DFT results

| Formula | Symmetry | System | Method | Remark | Highest Γ-point phonon frequency [cm⁻¹] | lab value |
|---|---|---|---|---|---|---|
| Mg3MoP4 | Pmn21 | - | DFT (PBEsol) | without LO-TO splitting | 423 | - |
| HfO7Si2V | C2, no. 5 | at 3 GPa | DFT (PBEsol) | without LO-TO splitting | 1182 | - |
| NiAs-type AlAs | P63/mmc | - | PET-OMat-S (machine-learned potential) | without LO-TO splitting | 327 | AlAs (zinc blende, F-43m): highest zone-centre phonon = 363 cm⁻¹ (Raman) |
| As2In4NP | Amm2, no. 38 | - | GFN1-xTB (tight binding) | without LO-TO splitting | 373 | - |